HSE06 hybrid DFT gives C2 Mg1 Mn1 O6 [R3̄, #148] a magnetization M of 0.50 μ_B/atom. HISS gives Mg2 O8 V3 [P6₃mc, #186] (using the Mg₂Mo₃O₈ cell parameters) a magnetization M of 0.23 μ_B/atom. v2-sregTM predicts that Ba2 O6 Ru1 Zn1 [Fm3̄m, #225] (+1% uniaxial strain parallel to [111]) (remark: not the ground state) has a magnetization M of 0.20 μ_B/atom. HSE06 hybrid DFT gives Mn2 O6 Zr1 [P3̄1m, #162] (remark: not the ground state) a magnetization M of 0.67 μ_B/atom. rev-vdW-DF2 gives Cl6 K1 Re1 [R3̄, #148] a magnetization M of 0.25 μ_B/atom. DFT-LDA gives Br4 Cu1 Sr1 [I4/mcm, #140] a magnetization M of 0.00 μ_B/atom. N12 predicts that Mn2 O1 Se1 [P3m1, #156] (at a pressure of 1 GPa) has a magnetization M of 0.76 μ_B/atom. r²SCAN+rVV10 predicts that γ′-Co₃Al has a magnetization M of 1.14 μ_B/atom. rVV10 gives S3 Te1 V2 [P3m1, #156] a magnetization M of 0.33 μ_B/atom. HSE06 hybrid DFT gives D019 Fe₃Ga (-0.8% (101̄0) biaxial strain) a magnetization M of 2.17 μ_B/atom. rSCAN predicts that Au1 V1 [P4/nmm, #129] (at a pressure of 8 GPa) has a magnetization M of 0.46 μ_B/atom. DFT-LDA gives L12 CrPd₃ a magnetization M of 0.00 μ_B/atom. r²SCAN+SOC gives Ca1 Mn1 O8 Te2 [C2/m, #12] a magnetization M of 0.25 μ_B/atom. r2SCAN meta-GGA predicts that CuSnCl6 [R-3] has a magnetization M of 0.12 μ_B/atom. r²SCAN+D3(BJ) gives Cl3 Cu1 [C2/m, #12] a magnetization M of 0.00 μ_B/atom. HSE06 hybrid DFT gives Al3 Gd1 In1 [I4mm, #107] (remark: not the ground state) a magnetization M of 1.48 μ_B/atom. PBEsol+SOC gives Fe1 O3 V1 [R3c, #161] a magnetization M of 0.94 μ_B/atom. Measurements on Fe1 O3 V1 (phase not stated) find a saturation moment per atom of 0.03 μB (4.2 K, at 11 kG, weak net moment, vibrating coil magnetometer). SCAN gives RbRuF6 [R-3m] a magnetization M of 0.38 μ_B/atom. DFT (PBEsol) predicts that Fe2 Ge5 Mn4 Si1 [Immm, #71] has a magnetization M of 0.87 μ_B/atom. DFT (PBEsol) gives gamma-Ni₂SiO₄ (-1.5% (111) biaxial strain) a magnetization M of 0.57 μ_B/atom. DFT (PBEsol) gives Ni1 Pt2 [I4/mmm, #139] a magnetization M of 0.46 μ_B/atom. r²SCAN+SOC gives Au4 V1 [C2/m, #12] a magnetization M of 0.00 μ_B/atom. In experiments on Au4 V1 (I4/m), the saturation moment per atom is 0.2013 μB (pulsed-field magnetization). r2SCAN meta-GGA predicts that Dy1 Mn2 O6 [P3̄1m, #162] has a magnetization M of 0.00 μ_B/atom. PBEsol+SOC predicts that Cr1 Ga1 O8 V2 [C2/m, #12] has a magnetization M of 0.25 μ_B/atom. r2SCAN meta-GGA predicts that Co4 Fe6 Ni1 Pd1 [C2/m, #12] (remark: doubtful: it relaxed to a cell whose proportions differ from the given one's by over 8%) has a magnetization M of 2.21 μ_B/atom. DFT-LDA gives WMnIrRh [I-4m2] (remark: not the ground state) a magnetization M of 0.57 μ_B/atom. vdW-DF-cx gives Br6 Ni1 Pt1 [R3̄, #148] (remark: not the ground state) a magnetization M of 0.26 μ_B/atom. r²SCAN+rVV10 gives Co1 Cu2 Pt1 [C2/m, #12] a magnetization M of 0.48 μ_B/atom. optPBE-vdW predicts that Hf2 Ir1 Mn3 [R3̄m, #166] (remark: not the ground state) has a magnetization M of 0.74 μ_B/atom. BLYP predicts that Co2 Ga1 Hf1 [P4/mmm, #123] (+3% (001) biaxial strain) has a magnetization M of 0.11 μ_B/atom. When unstrained Co2 Ga1 Hf1 (Fm-3m) is measured, the saturation moment per atom is 0.135 μB (at 4.2 or 5 K). r²SCAN+rVV10 gives Mo2MnVPt4 [Cmmm] (remark: doubtful) a magnetization M of 0.31 μ_B/atom. r2SCAN meta-GGA gives Co4 Ni1 Ru3 [C222, #21] a magnetization M of 1.23 μ_B/atom.